Within r2SCAN+rVV10, monoclinic SnMoSe4 (P2/m, no. 10) is found to have a density ρ of 6.175 g/cc, a mean NN distance of 2.572 angstrom, a lattice parameter a of 5.853 angstrom, a unit-cell edge length b of 3.594 angstrom, a lattice parameter c of 6.788 angstrom and a β (conventional cell) of 92.08 °.

tetragonal CsLiCdF4 (P4/mmm, no. 123) was studied in r2SCAN meta-GGA, where its density ρ equals 3.956 g/cc, its mean NN distance equals 2.342 angstrom, its lattice parameter a equals 4.327 angstrom, its lattice parameter c equals 7.358 angstrom and its Cd-site bond length averaged over the 6 nearest neighbours equals 2.163 angstrom.

Within GGA-PBEsol, cubic Ba2BiTaS6 (Fm-3m, no. 225) is found to have a density ρ of 5.467 g/cc, a mean NN distance of 2.667 angstrom, a lattice parameter a of 10.13 angstrom and a mean distance between the S site and its first-shell neighbors of 2.405 angstrom.

Within r2SCAN meta-GGA, Nb3S4 (P63/m) is found to have a density ρ of 4.946 g/cc, a mean NN distance of 2.479 angstrom, a lattice parameter a of 9.663 angstrom, a lattice parameter c of 3.380 angstrom and a mean distance between the S site and its first-shell neighbors of 2.543 angstrom. In the lab, it shows a = 9.581, c = 3.375 Å (hexagonal).

Within DFT-LDA, monoclinic Cd2VAsO7 (C2/m, no. 12) (C2/m-ordered, unlike-pair fraction 0%) is found to have a density ρ of 5.189 g/cc, a mean NN distance of 1.792 angstrom, a lattice parameter a of 10.77 angstrom, a unit-cell edge length b of 8.928 angstrom, a lattice parameter c of 6.892 angstrom and a β (conventional cell) of 116.7 °.

Within GGA-PBE, BaCd (Pm-3m) is found to have a density ρ of 5.340 g/cc, a mean NN distance of 3.695 angstrom, a lattice parameter a of 4.267 angstrom and a Ba-site bond length averaged over the 8 nearest neighbours of 3.695 angstrom. In the lab, BaCd (Pm-3m) shows a = 4.215 Å (bcc).

B2 RuTa was studied in GGA-PBE, where its density ρ equals 14.64 g/cc, its mean NN distance equals 2.749 angstrom, its lattice parameter a equals 3.174 angstrom and its Ta-site bond length averaged over the 8 nearest neighbours equals 2.749 angstrom. In the lab, it shows a = 3.187 Å (diffraction). In the lab, RuTa (L1_0, P4/mmm) shows a density of 14.83 g/cm³.

Within GGA-PBEsol, rhombohedral AlGaZnO4 (R3m, no. 160) is found to have a density ρ of 5.186 g/cc, a mean NN distance of 1.926 angstrom, a lattice parameter a of 3.124 angstrom, a lattice parameter c of 25.70 angstrom and an Al-site bond length averaged over the 6 nearest neighbours of 2.019 angstrom.